Simulation summary

MS2 gives antiperovskite SnCa3O [#221] an atomic volume of 22.5 Å^3/atom. Measurements on it find a volume of 22.59 Å³/atom (diffraction).
PBEsol predicts that TiBaO3 [#38] (at p = 6 GPa) has an atomic volume of 12.3 Å^3/atom. In the lab, TiBaO3 (Amm2) at ambient pressure shows a volume of 12.87 Å³/atom (diffraction).
PET-MAD-S 1.6 (machine-learned potential) gives Zn7HgSe4S4 [#6] (biaxial ε_∥ = -1%, (001) plane) an atomic volume of 21.6 Å^3/atom.
PBEsol gives 2H-NbLiS2 [#194] an atomic volume of 15.4 Å^3/atom. Experimentally, it has a volume of 15.49 Å³/atom (diffraction).
PBE predicts that Nb2TiHf3N6 [#12] (uniaxial strain ∥ [001]: +1.5%) has an atomic volume of 11.2 Å^3/atom.
SevenNet-l3i5 (machine-learned potential) gives NbHfCN [#5] an atomic volume of 11.7 Å^3/atom.
MACE-MPA-0 (machine-learned potential) predicts that TiTaMo2 [Fm-3m] has an atomic volume of 16.5 Å^3/atom.
PBE predicts that willemite-II Si3N4 [#220] (biaxial ε_∥ = +3%, (001) plane) has an atomic volume of 10.0 Å^3/atom. Measurements on unstrained Si3N4 (P63/m) find a volume of 10.40 Å³/atom (295 K, diffraction).
PET-OMat-S+D3(BJ) (machine-learned potential) gives AlGa2PAs2 [#44] an atomic volume of 21.9 Å^3/atom.
PBEsol gives 4H-SiC [P63mc] (at 2.5 GPa) an atomic volume of 10.2 Å^3/atom. As measured, SiC (R3m) at ambient pressure has a volume of 10.36 Å³/atom (diffraction).
PBEsol gives VErO3 [#221] an atomic volume of 10.7 Å^3/atom.
MACE-MPA-0 (machine-learned potential) predicts that zinc-blende GaN [F-43m] (+1.5% biaxial strain in the (001) plane) has an atomic volume of 11.8 Å^3/atom. In the lab, unstrained GaN (P63mc) shows a volume of 11.52 Å³/atom (diffraction).
PBE+D3(BJ) predicts that MgTe [#225] (relaxed from the rocksalt structure) has an atomic volume of 25.4 Å^3/atom. In the lab, MgTe (P63mc) shows a volume of 32.42 Å³/atom (diffraction).
rVV10 predicts that ordered GaTe0.25Se0.75 [#156] has an atomic volume of 27.2 Å^3/atom.
PBE gives TaScO4 [#115] (at p = 3 GPa) an atomic volume of 10.5 Å^3/atom.
RPBE gives Cd6HgTe7 [R3m] (-1.5% uniaxial strain along [0001]) an atomic volume of 37.9 Å^3/atom.
Stillinger-Weber (force field) gives Cd6S5Te [#156] (biaxial ε_∥ = -1.5%, (0001) plane) an atomic volume of 25.6 Å^3/atom.
r2SCAN gives Sn3HgS4 [#166] an atomic volume of 23.5 Å^3/atom.
PET-MAD-S 1.6 (machine-learned potential) gives Zr3TaSi2Ge2 [#6] an atomic volume of 17.5 Å^3/atom.
PBEsol predicts that L10 NiFe has an atomic volume of 10.8 Å^3/atom. As measured, it has a volume of 11.49 Å³/atom (diffraction).
GFN1-xTB (tight binding) predicts that BP [#194] (uniaxial strain ∥ [1-100]: -0.5%) has an atomic volume of 15.7 Å^3/atom. In the lab, unstrained BP (F-43m) shows a volume of 11.77 Å³/atom (diffraction).
SevenNet-l3i5 (machine-learned potential) gives CdPbSeTe [#38] (at p = 2 GPa) an atomic volume of 29.2 Å^3/atom.
AM05 gives rock-salt VC an atomic volume of 8.7 Å^3/atom. Experimentally, it has a volume of 9.14 Å³/atom (diffraction).
RPBE gives LiAu4 [#166] an atomic volume of 17.9 Å^3/atom.
PBE predicts that hexagonal TiB2 has an atomic volume of 8.5 Å^3/atom. When it is measured, the volume is 8.59 Å³/atom (diffraction).
PBE predicts that TiZr2HfSi4 [#6] (biaxial ε_∥ = -3%, (001) plane) has an atomic volume of 16.2 Å^3/atom.
PET-OMat-S (machine-learned potential) predicts that AlGaNAs [#156] (uniaxial strain ∥ [0001]: -1.5%) has an atomic volume of 16.4 Å^3/atom.
PBEsol predicts that Al5InSb6 [#156] has an atomic volume of 30.2 Å^3/atom.
PET-OMAD-S (machine-learned potential) gives Al3AsSb2 [#156] (biaxial ε_∥ = -3%, (10-10) plane) an atomic volume of 26.0 Å^3/atom.
PBE gives InFe3 [#221] an atomic volume of 13.8 Å^3/atom.
PBEsol gives NiAs-type CrTe [#194] an atomic volume of 20.8 Å^3/atom. Measurements on it find a volume of 21.31 Å³/atom (diffraction).
PW91 gives ordered Si0.5Sn0.5 [#44] (biaxial ε_∥ = +1.2%, (001) plane) an atomic volume of 28.7 Å^3/atom.